Within MACE-MPA-0 (machine-learned potential), Li4CaN2 in #141 is found to have a C44 of 27.14 GPa, a ν (Hill average) of 0.255, a polycrystalline P-wave velocity of 7.809 km/s, a transverse sound velocity vt of the polycrystalline aggregate of 4.478 km/s and a Debye characteristic temperature from elastic data of 632.7 K. Within MACE-MPA-0 (machine-learned potential), AlGaN2 in #156 is found to have a C44 of 90.01 GPa, a ν (Hill average) of 0.242, a Vickers hardness HV from an empirical formula of 15.92 GPa, a polycrystalline P-wave velocity of 8.183 km/s, a transverse sound velocity vt of the polycrystalline aggregate of 4.776 km/s and a Debye characteristic temperature from elastic data of 704.9 K. CaAgAs in #194 (at the lattice parameters of CaAuAs) was studied in GGA-PBEsol, where its C44 equals 26.54 GPa. RuTiCN in P63mc was studied in MACE-MPA-0 (machine-learned potential), where its C44 equals 49.02 GPa, its ν (Hill average) equals 0.330, its polycrystalline P-wave velocity equals 6.242 km/s, its transverse sound velocity vt of the polycrystalline aggregate equals 3.145 km/s and its Debye characteristic temperature from elastic data equals 490.4 K. 4H-Ge was studied in CHGNet 0.3.0 (machine-learned potential), where its C44 equals 4.25 GPa, its ν (Hill average) equals 0.468, its Vickers hardness HV from an empirical formula equals 0.533 GPa, its polycrystalline P-wave velocity equals 3.391 km/s, its transverse sound velocity vt of the polycrystalline aggregate equals 0.836 km/s and its Debye characteristic temperature from elastic data equals 98.70 K. Experiment gives Ge (Fd-3m) a Poisson's ratio of 0.207 (isotropic average of measured elastic constants), a Vickers hardness of 8 GPa and a longitudinal speed of sound of 5.5 km/s (single crystal). Experiment gives Ge (cubic, Fd-3m) a transverse speed of sound of 3.207 km/s (0 K). Experiment gives Ge (diamond, Fd-3m) a Debye temperature of 360 K (mean value). InScN2 in #156 was studied in PET-OMat-S (machine-learned potential), where its C44 equals 57.24 GPa. Within MACE-MPA-0 (machine-learned potential), AgCuTa2O6 in R32 is found to have a C44 of 74.67 GPa, a ν (Hill average) of 0.323, a polycrystalline P-wave velocity of 5.690 km/s, a transverse sound velocity vt of the polycrystalline aggregate of 2.908 km/s and a Debye characteristic temperature from elastic data of 424.6 K. Li2BaSrBr6 in #123 was studied in PET-MAD-S 1.6 (machine-learned potential), where its C44 equals 18.41 GPa. CdZnTi2O6 in #146 was studied in MACE-MPA-0 (machine-learned potential), where its C44 equals 27.76 GPa, its ν (Hill average) equals 0.362, its polycrystalline P-wave velocity equals 6.410 km/s, its transverse sound velocity vt of the polycrystalline aggregate equals 2.979 km/s and its Debye characteristic temperature from elastic data equals 443.3 K. Mo3Sb2 in #166 was studied in MACE-MPA-0 (machine-learned potential), where its C44 equals 29.36 GPa, its ν (Hill average) equals 0.352, its polycrystalline P-wave velocity equals 3.837 km/s, its transverse sound velocity vt of the polycrystalline aggregate equals 1.832 km/s and its Debye characteristic temperature from elastic data equals 229.0 K. TaMoCo6 in #123 was studied in PET-OMat-S (machine-learned potential), where its C44 equals 160.1 GPa, its ν (Hill average) equals 0.271, its polycrystalline P-wave velocity equals 5.909 km/s, its transverse sound velocity vt of the polycrystalline aggregate equals 3.312 km/s and its Debye characteristic temperature from elastic data equals 482.7 K. ScPt3 in #221 (at the lattice parameters of ScGa3) was studied in GGA-PBE, where its C44 equals 74.76 GPa, its ν (Hill average) equals 0.281, its polycrystalline P-wave velocity equals 3.729 km/s, its transverse sound velocity vt of the polycrystalline aggregate equals 2.059 km/s and its Debye characteristic temperature from elastic data equals 263.1 K. wurtzite CdO in P63mc was studied in SevenNet-0 (machine-learned potential), where its C44 equals 17.60 GPa, its ν (Hill average) equals 0.402, its polycrystalline P-wave velocity equals 4.227 km/s, its transverse sound velocity vt of the polycrystalline aggregate equals 1.712 km/s and its Debye characteristic temperature from elastic data equals 224.3 K. In the lab, CdO (Fm-3m) shows a Debye temperature of 450 K. Within PET-OMAD-S (machine-learned potential), In4AlBP6 in #156 is found to have a C44 of 29.12 GPa, a ν (Hill average) of 0.327, a Vickers hardness HV from an empirical formula of 4.308 GPa, a polycrystalline P-wave velocity of 5.106 km/s, a transverse sound velocity vt of the polycrystalline aggregate of 2.591 km/s and a Debye characteristic temperature from elastic data of 307.5 K. CuAu-ordered AgInSe2 in P-4m2 was studied in GGA-PBEsol (remark: doubtful), where its C44 equals 20.05 GPa, its ν (Hill average) equals 0.388, its polycrystalline P-wave velocity equals 3.544 km/s, its transverse sound velocity vt of the polycrystalline aggregate equals 1.517 km/s and its Debye characteristic temperature from elastic data equals 169.7 K. In experiments on AgInSe2 (chalcopyrite, I-42d), the Debye temperature is 138 K (single crystal). In experiments on AgInSe2 (tetragonal chalcopyrite, I-42d), the longitudinal speed of sound is 3.296 km/s (ceramic, ultrasonic resonance interference) and the transverse speed of sound is 1.515 km/s (ceramic, ultrasonic resonance interference). cubic AlPt3 was studied in GGA-PBEsol, where its C44 equals 130.7 GPa, its ν (Hill average) equals 0.314, its polycrystalline P-wave velocity equals 4.768 km/s, its transverse sound velocity vt of the polycrystalline aggregate equals 2.482 km/s and its Debye characteristic temperature from elastic data equals 338.9 K. Sn2SSe in #166 was studied in GGA-PBEsol, where its C44 equals 50.89 GPa. Hf4Al2CN in #164 was studied in PET-OMat-S (machine-learned potential), where its C44 equals 99.62 GPa. Within PET-MAD-S 1.6 (machine-learned potential), In3PAs2 in P3m1 is found to have a C44 of 22.32 GPa, a ν (Hill average) of 0.309, a Vickers hardness HV from an empirical formula of 3.873 GPa, a polycrystalline P-wave velocity of 4.190 km/s, a transverse sound velocity vt of the polycrystalline aggregate of 2.202 km/s and a Debye characteristic temperature from elastic data of 242.9 K. Within MACE-MPA-0 (machine-learned potential), InLiS in #123 is found to have a C44 of 1.81 GPa. Within MACE-MPA-0 (machine-learned potential), CsTe2Se6 in #166 is found to have a C44 of 2.22 GPa, a ν (Hill average) of 0.400, a polycrystalline P-wave velocity of 2.314 km/s, a transverse sound velocity vt of the polycrystalline aggregate of 0.944 km/s and a Debye characteristic temperature from elastic data of 96.33 K. CsSe2O6 in Fd-3m was studied in MACE-MPA-0 (machine-learned potential), where its C44 equals 64.37 GPa, its ν (Hill average) equals 0.226, its polycrystalline P-wave velocity equals 6.050 km/s, its transverse sound velocity vt of the polycrystalline aggregate equals 3.600 km/s and its Debye characteristic temperature from elastic data equals 493.6 K. Within PET-OMat-S (machine-learned potential), Hf4ZrC5 in I4/mmm is found to have a C44 of 151.2 GPa, a ν (Hill average) of 0.212, a polycrystalline P-wave velocity of 6.304 km/s, a transverse sound velocity vt of the polycrystalline aggregate of 3.813 km/s and a Debye characteristic temperature from elastic data of 538.7 K. Zn2SSe in P3m1 was studied in MACE-MPA-0 (machine-learned potential), where its C44 equals 25.39 GPa. SrAl2TiO6 in #123 (at the lattice parameters of SrAl2HfO6) was studied in MACE-MPA-0 (machine-learned potential), where its C44 equals 83.79 GPa, its ν (Hill average) equals 0.260, its polycrystalline P-wave velocity equals 8.076 km/s, its transverse sound velocity vt of the polycrystalline aggregate equals 4.601 km/s and its Debye characteristic temperature from elastic data equals 699.9 K. Within PET-MAD-S 1.6 (machine-learned potential), TaP in #187 is found to have a C44 of 164.9 GPa. Within SevenNet-l3i5 (machine-learned potential), NaAuO in #123 is found to have a C44 of 16.12 GPa, a ν (Hill average) of 0.284, a polycrystalline P-wave velocity of 3.295 km/s, a transverse sound velocity vt of the polycrystalline aggregate of 1.808 km/s and a Debye characteristic temperature from elastic data of 238.0 K. Within SevenNet-l3i5 (machine-learned potential), Hf4AlN3 in #194 is found to have a C44 of 74.58 GPa. Pb3ZrTi2O9 in #164 was studied in MACE-MPA-0 (machine-learned potential), where its C44 equals 54.20 GPa. Ga6Al2TeSe7 in P3m1 was studied in SevenNet-l3i5+D3(BJ) (machine-learned potential), where its C44 equals 6.22 GPa and its ν (Hill average) equals 0.299. Mg2SSe in #156 was studied in PET-OMat-S (machine-learned potential), where its C44 equals 15.26 GPa, its ν (Hill average) equals 0.350, its polycrystalline P-wave velocity equals 5.174 km/s, its transverse sound velocity vt of the polycrystalline aggregate equals 2.484 km/s and its Debye characteristic temperature from elastic data equals 284.6 K. Li2AuPtCd4 in #160 was studied in PET-OMAD-S (machine-learned potential), where its C44 equals 19.40 GPa, its ν (Hill average) equals 0.377, its polycrystalline P-wave velocity equals 2.989 km/s, its transverse sound velocity vt of the polycrystalline aggregate equals 1.327 km/s and its Debye characteristic temperature from elastic data equals 172.7 K.